| crystal | symmetry | case | functional | remark | result | measured |
|---|---|---|---|---|---|---|
| Hf2N2Se | P-3m1 | (10-11) surface, 11.2 Å film | PET-OMat-S (machine-learned potential) | - | surface energy σ 1.67 J m-2 | - |
| trigonal Ti$_3$SnSe$_8$ | P-3m1 | two-dimensional structure, 1 layer | LDA | - | work function Φ 5.46 eV | - |
| hexagonal close-packed Tl | - | (0001) surface, 8.3 Å film | r2SCAN | doubtful: it includes the strain energy of another functional's geometry | surface energy σ 0.37 J m-2 | Tl (phase not stated): mean surface energy 0.56 J/m² (553 K) |
| AgCuNiSn | - | (110)-oriented film, about 9 Å thick | PBEsol | - | work function Φ 4.46 eV | - |
| Sn3SiO8 | P2 | - | PBE | doubtful: it includes the strain energy of another functional's geometry | enthalpy of mixing ΔH$_{mix}$ from the Pbcn end members SnO$_2$ and SiO$_2$ 59.55 meV/atom | - |
| Ca2CuO3 | Immm | (001) surface, 12.0 Å film | optB88-vdW | - | calculated band-gap energy 0.00 eV | bulk Ca2CuO3 (Immm): band gap 1.7 eV (electron spectroscopy) |
| WMoCo6 | P-6m2 | - | PBE | - | E$_{form}$ -0.08 eV atom⁻¹ | - |
| monoclinic ordered CdSe$_{0.4}$Te$_{0.6}$ | Cm | (010) surface, 9.1 Å film | LDA | doubtful: it includes the strain energy of another functional's geometry | surface energy σ 0.34 J m-2 | - |
| trigonal PbAs$_2$O$_6$ | P-31m | (11-20) surface, 10.0 Å film | RPBE | doubtful: it includes the strain energy of another functional's geometry | surface energy σ 0.35 J m-2 | - |
| CsCl-type LuAu | - | - | AM05 | - | calculated band-gap energy 0.00 eV | band gap 0 eV (CsCl type, a metal, no gap) |
| SnGeSi | P3m1 | neutral Ge-on-Si antisite (next to 3 Ge and 1 Sn), 24-atom cell | optB88-vdW | doubtful | DOS within ~0.4 eV of E$_F$ 0.071 states/eV per atom | - |
| hexagonal Hf$_3$Fe$_3$Pb$_2$Ge | P-6 | - | PBEsol | - | total magnetic moment per atom 0.49 μB per atom | - |